HSE06 gives a neutral Al-on-Ga antisite in GaAlN2 (P4/nmm) (32-atom cell) a computed widest gap in the density of states around EF of 3.506 eV and a computed occupied-unoccupied gap of 3.506 eV.

LDA gives ordered Sr₀.₇₅Ca₀.₂₅O (Pm3̄m, no. 221) a K0 of 109 GPa.

Stillinger-Weber (force field) gives Cd₆Zn₃HgSe₂Te₈ (Pm, no. 6) a K0 of 48 GPa.

MVS gives a neutral In vacancy (site 1 of 2) in In2GaAl3Sb6 (P3m1) (36-atom cell) (remark: doubtful: the moment doesn't fit the electron count, so bands are partly filled on this k-mesh) a net spin magnetic moment per cell of 1.167 μ_B and a largest on-site spin moment of 0.277 μ_B.

HISS predicts that a neutral missing Sn atom in La₃Y₂Sn₃ (P6₃/mcm, no. 193) (supercell of 32 atoms) has a near-Fermi-level density of states (DOS, window half-width ≈ 0.4 eV) of 0.717 states/eV per atom.

GGA-PBEsol gives LaAg₂Sn (P6₃/mmc, no. 194) a heat of formation of -0.44 eV per atom.

HISS gives tetragonal NaAlH₄(101) surface (4.5 Å thick film) an ionization energy of 7.73 eV.

r2SCAN+rVV10 gives an As substitutional on Si in orthorhombic inverse perovskite Sr₃SiO (1 in every 8 substituted) a computed widest gap in the density of states around EF of 0.516 eV and a computed occupied-unoccupied gap of 0.000 eV. In the lab, Sr3SiO (Pnma) shows an optical gap of 0.84 eV (from a Tauc plot for a direct gap, at room temperature, by diffuse reflectance, on a pressed powder).

GGA-PBEsol predicts that TiTa₅W₆ (Immm, no. 71) has a K0 of 251 GPa.

MACE-MPA-0 (machine-learned potential) gives a Cu substitutional on Ni in Ni₂In₃ (P3̄m1, no. 164) (1 in every 12 substituted) a ΔE_sub of 0.52 eV.

HSE06 gives a Cd substitutional on Al (12-fold site) in Co₅Al₆ (C2/m, no. 12) (1 in every 18 substituted) a near-Fermi-level density of states (DOS, window half-width ≈ 0.4 eV) of 0.261 states/eV per atom.

PBEsol+DMFT predicts that a Sn substitutional on Pb in Pb₂TiNbO₆ (P4/mmm, no. 123) (1 in every 8 substituted) has a largest paramagnetic-state d-shell local moment at long times of 0.157 μ_B and a maximum short-time (τ = 0) d-shell moment of 1.453 μ_B.